Simulation summary

[r²SCAN+D3(BJ)-ATM] HfO6SnSr2 in Fm-3m, No. 225: mean atomic volume = 13.6 A^3/atom
[MACE-MPA-0 (machine-learned potential)] Sn3Ge in C2/c, -2.4% biaxial strain in the (001) plane: mean atomic volume = 25.6 A^3/atom
[r²SCAN] CaHf2O6Sr in Amm2, No. 38: mean atomic volume = 13.9 A^3/atom
[GFN1-xTB (tight binding)] Bi6Se5Te in P3m1, No. 156, biaxial ε∥ = +2%, (0001) plane: mean atomic volume = 27.7 A^3/atom
[PBE+U] YCrO3 in Pnma: mean atomic volume = 11.4 A^3/atom
[r²SCAN] Ir2Si in P63/mmc: mean atomic volume = 13.7 A^3/atom
[GGA-PBEsol] Hf3MoN6Ti2 in Pm, No. 6, biaxial ε∥ = -0.8%, (010) plane: mean atomic volume = 10.3 A^3/atom
[DFT-LDA] InGaPSb in P3m1: mean atomic volume = 26.3 A^3/atom
[PET-OMAD-S (machine-learned potential)] MgCdW2O6 in Pmn21: mean atomic volume = 10.8 A^3/atom
[GFN1-xTB (tight binding)] CGeSi2 in P3m1, No. 156, uniaxial [0001] strain of -0.75%: mean atomic volume = 16.5 A^3/atom
[r²SCAN] WO3 in Pm-3m: mean atomic volume = 13.7 A^3/atom; vs expt.: WO3 (P21/c): volume = 13.24 Å³/atom (diffraction)
[GGA-PBE] W2PtNi in Pmmm: mean atomic volume = 14.6 A^3/atom
[GGA-PBE] SnAl7 in P4/mmm: mean atomic volume = 18.1 A^3/atom
[MACE-MPA-0 (machine-learned potential)] Sr2AlTaO6 in P4/mmm, at 4 GPa: mean atomic volume = 12.2 A^3/atom
[GGA-PBEsol] Na2La2Si3O10 in I4/mmm, -1.6% biaxial strain in the (001) plane: mean atomic volume = 10.5 A^3/atom
[non-SCC DFTB (tight binding)] beta-cristobalite O2Si in Fd-3m, No. 227, biaxial ε∥ = -0.5%, (111) plane: mean atomic volume = 16.1 A^3/atom; vs expt.: unstrained O2Si (Fd-3m): volume = 15.04 Å³/atom (diffraction)